First-principles data

## HfNb4SnC4 in R-3m
DFT-r2SCAN results
volume: 13 Å³ per atom

## LiPtAuIn4 in P4/mmm
DFT-r2SCAN results
volume: 20 Å³ per atom

## Ac3Os in P-3m1
DFT-PBEsol results
volume: 37 Å³ per atom

## Re2O5(SO4)2 in Pbcm
r2SCAN+rVV10 results
volume: 13 Å³ per atom
observed: volume = 12.70 Å³/atom (153 K, diffraction)

## Pd3CdTl2 in P6/mmm
DFT-HSE06 results
volume: 21 Å³ per atom

## IrSi2 in Fm-3m
DFT-r2SCAN results
volume: 15 Å³ per atom

## CaGa2As2 in R-3m
DFT-r2SCAN results
volume: 23 Å³ per atom

## Li9Pb7 in P4/mmm
DFT-r2SCAN results
volume: 21 Å³ per atom

## La2MgO4 in Cmce
DFT-r2SCAN results
volume: 14 Å³ per atom

## Li3NiH in Pm-3m
DFT-r2SCAN results
volume: 11 Å³ per atom

## CuTe2 in Pa-3
DFT-r2SCAN results
volume: 24 Å³ per atom

## Bi6WO12 in R-3
DFT-r2SCAN results
volume: 16 Å³ per atom

## Yb3SbN in Pm-3m
r2SCAN+rVV10 results
volume: 21 Å³ per atom

## KInZrBr6 in R3
r2SCAN+rVV10 results
volume: 32 Å³ per atom

## calcium monofluoride in P4/nmm
vdW-DF3-opt2 results
volume: 21 Å³ per atom

## K2PdH8F12 in P-1
r2SCAN+rVV10 results
volume: 12 Å³ per atom

## barium uranate in R-3m
DFT-r2SCAN results
volume: 15 Å³ per atom

## manganese(II) chloride in P4_2/mnm
r2SCAN+rVV10 results
volume: 22 Å³ per atom

## PdAu2O4 in I41/a
DFT-r2SCAN results
volume: 13 Å³ per atom

## RbNa2B3O6 in Cc
DFT-HSE06 results
volume: 13 Å³ per atom

## anhydrite (calcium sulfate)
DFT-r2SCAN results
volume: 13 Å³ per atom
observed: volume = 12.72 Å³/atom (diffraction)

## ScTe4 in P4/mcc
r2SCAN+rVV10 results
volume: 31 Å³ per atom

## RaAgO2 in Cmcm
r2SCAN+rVV10 results
volume: 19 Å³ per atom

## lead metaniobate in P2_1/c
DFT-r2SCAN results
volume: 13 Å³ per atom
observed: PbNb2O6 (R3m): volume = 13.62 Å³/atom (diffraction)

## TaNbSe2Cl2 in P3m1
r2SCAN+D4 results
volume: 21 Å³ per atom

## Ti2WCo9 in R3m
DFT-r2SCAN results
volume: 11 Å³ per atom

## Zr6ZnBi2 in P-62m
DFT-r2SCAN results
volume: 23 Å³ per atom

## Ca2Al7Si in P4mm
DFT-r2SCAN results
volume: 21 Å³ per atom

## (H3O)PbI3 in Ama2
DFT-r2SCAN results
volume: 28 Å³ per atom

## ZnO in Pm-3n
DFT-r2SCAN results
volume: 14 Å³ per atom
observed: ZnO (P63mc): volume = 11.80 Å³/atom (diffraction)

## Ni3TlIn2 in P6/mmm
r2SCAN+rVV10 results
volume: 17 Å³ per atom

## Ti2H3 in P-4m2
DFT-PBEsol results
volume: 8 Å³ per atom